First-principles data

compound & symmetry & system & theory & remark & result & expt. \\
\hline
weberite-type La$_3$TaO$_7$ & - & - & MPB, on r2SCAN with the gap of HSE06 & - & lower wavelength bound of a waveguide's anomalous-dispersion regime 583 nm & - \\
Li4CuGa3 & P-4m2 & - & r2SCAN & - & r2SCAN resistivity of a square wire of width 8 nm at room temperature, including any spin-orbit correction 22.5 micro-ohm cm; Drude relaxation time at room temperature (r2SCAN, with any spin-orbit correction) 13.4 fs; electrical resistivity due to phonon scattering at 77 K in the Ziman approximation, using r2SCAN with any correction for spin-orbit interaction 1.23 micro-ohm cm; r²SCAN intraband plasma frequency with spin-orbit coupling correction, if any 6.39 eV; r2SCAN phonon-limited temperature coefficient of resistivity α at room temperature with any correction for spin-orbit coupling 0.382 % per K; resistivity along the most resistive direction divided by that along the least resistive (r²SCAN, any spin-orbit correction included) 1.05 & - \\
MgV$_4$O$_{10}$ & P-1 & temperature: 300 & Boltzmann equation in PET-OMat, on a structure that the potential relaxed and DFT didn't & - & phonon ⟨Γ/ω⟩ at room temperature (MLIP, BTE) 2.20 %; coherence fraction κ$_C$/κ$_L$ at room temperature (MLIP, BTE) 7.00 %; Γ$_{4ph}$/Γ$_{total}$ of heat-carrying modes (300 K, BTE, ML potential) 5.0 %; phonon mean free path at 50% cumulative lattice thermal conductivity at room temperature (BTE, machine-learning potential) 35.9 nm & - \\
rock-salt barium selenide & Fm-3m & - & r2SCAN+rVV10 & - & calculated bandgap energy 2.31 eV & band gap 3.58 eV \\
Rb3NaCr2O8 & P-3m1 & (0001) surface, no spin & r2SCAN & - & surface energy σ 0.34 J/m^2 & - \\
Ag2CdZn3Ga2S8 & P1 & - & r2SCAN+rVV10 & - & B$_0$ 74 GPa & - \\
La$_2$FeCrO$_6$ & P2$_1$/c & - & r2SCAN+U & - & crystallographic density D$_x$ 6.66 g/cm3; energy above the lowest-energy combination of other phases 4 meV/atom & - \\
Ca$_2$ZrF$_8$ & P-42$_1$c & - & r2SCAN & - & net magnetization 0.00 μB/atom & - \\
ordered Mg$_{0.75}$Cd$_{0.25}$Se & P-43m & - & Boltzmann equation in r2SCAN+rVV10 & - & relative coherence contribution to the lattice thermal conductivity at room temperature (BTE, r2SCAN) 1.50 %; ratio of κ$_L$ in the most conductive direction to that in the least conductive at room temperature (Boltzmann transport, r²SCAN) 1.00; r2SCAN BTE phonon thermal conductivity κ$_{ph}$ in the direction of poorest heat conduction at room temperature 8.50 W/(m·K); ⟨Γ/ω⟩ (phonon BTE, r2SCAN, 300 K) 0.84 %; average κ$_L$ at room temperature (BTE, r2SCAN) 8.50 W/(m·K) & - \\
BaGa2SiSe6 & P1 & - & strained cells' stresses (r2SCAN) & - & P-wave modulus M as provided to AMSET 51 GPa & - \\
TiNb$_5$(100) surface & Cmmm & - & r2SCAN & - & WF 4.57 eV & - \\
NbVO4 & C2/m & - & r2SCAN+U & - & crystallographic density D$_x$ 4.47 g/cm3; energy above the lowest-energy combination of other phases 34 meV/atom & - \\
sodium hexahydroxogermanate (Na$_2$Ge(OH)$_6$) & P-3 & - & r2SCAN & - & mean atomic volume 8.9 Å^3/atom & - \\
BaWN$_3$ & P2$_1$/c & - & HSE06 & - & calculated minimum direct band gap 2.33 eV & - \\
α-TiNBr & Pmmn & - & HSE06+D3 & - & net magnetization 0.00 μB/atom & - \\
In$_2$Te$_2$S & Cc & temperature: 600, bands: hse06, carriers: holes, doping: 19 & r2SCAN's bands fitted to HSE06's (with spin-orbit coupling) & - & HSE06+SOC band gap of the bands used 1.79 eV & - \\
Fe$_2$Co$_3$Ge(10-14) surface & P-3m1 & - & r2SCAN & - & surface energy σ 2.20 J/m^2 & - \\
cadmium silicon phosphide (CdSiP$_2$) & I-42d & - & r2SCAN+rVV10 & - & mean atomic volume 21.1 Å^3/atom & - \\
Ti5CN4 & R-3m & - & r2SCAN & - & B$_0$ 290 GPa & - \\
MnTa$_2$S$_4$ & P-3m1 & - & r2SCAN+rVV10 & - & ΔH$_f$ -1.15 eV atom⁻¹ & - \\
ThCr2Si2-type LaCo2P2 & I4/mmm & (103) surface & r2SCAN & - & surface energy σ 1.13 J/m^2 & - \\
Ca$_7$Sb$_3$N$_2$ & I4/mmm & wavelength: 633, thickness: 10 & PBEsol, for the best-conducting or the mean polarisation & above a zero of ε1 at 0.99 eV that is too damped to count & lowest plasmon energy ħω_p (highest-conductivity or averaged polarization) 12.60 eV & - \\
Al$_8$BiAs$_7$(331) surface & F-43m & - & r2SCAN & may be polar & surface energy σ 0.96 J/m^2 & - \\
MnIrSi & Pnma & - & Meep, on r2SCAN & - & wire grid polarizer contrast ratio at 193 nm 26.6 dB; wire-grid polarizer transmittance at 193 nm 28 % & - \\
Cd$_4$Ga$_2$O$_7$ & P6$_3$/mmc & - & HSE06 & - & calculated bandgap energy 0.79 eV & - \\
NiAs-type titanium(II) sulfide(10-10) surface & - & - & PBEsol & - & WF 4.02 eV & - \\
ZnHfN$_2$ & P3m1 & - & Boltzmann equation in r2SCAN & - & relative coherence contribution to the lattice thermal conductivity at room temperature (BTE, r2SCAN) 2.00 %; ratio of κ$_L$ in the most conductive direction to that in the least conductive at room temperature (Boltzmann transport, r²SCAN) 1.35; r2SCAN BTE phonon thermal conductivity κ$_{ph}$ in the direction of poorest heat conduction at room temperature 7.00 W/(m·K); ⟨Γ/ω⟩ (phonon BTE, r2SCAN, 300 K) 3.30 %; average lattice thermal conductivity at room temperature (r2SCAN) 8.64 W/(m·K) & - \\
Cu2GaAlS4 & I-4 & - & HSE06 & - & high-frequency dielectric constant ε$_∞$ 5.81; lowest optical phonon frequency ω$_{opt}$(Γ) 80 cm-1; highest phonon frequency at Γ with the non-analytical term correction 474 cm-1 & - \\
calcium selenogallate (CaGa$_2$Se$_4$) & Fddd & - & r2SCANh, of the electrons alone, at long wavelengths & - & optical anisotropy Δn 0.289; refractive index 2.430 & - \\
Y$_3$InO$_6$ & R-3 & - & derived from HSE06, and from the Bethe-Salpeter equation (on r2SCAN's bands, from G0W0's gap), with any spin-orbit correction & - & spin-orbit-corrected transition energy of the lowest dipole-allowed exciton 5.57 eV & - \\
SiNCl & Pca2$_1$ & - & optB86b-vdW & - & mean atomic volume 17.6 Å^3/atom & - \\
InSb(P$_2$O$_7$)$_2$ & Pna2$_1$ & - & Slack's formula on r2SCAN's elastic constants & - & lattice thermal conductivity at room temperature from the Slack model 3.55 W/(m·K) & - \\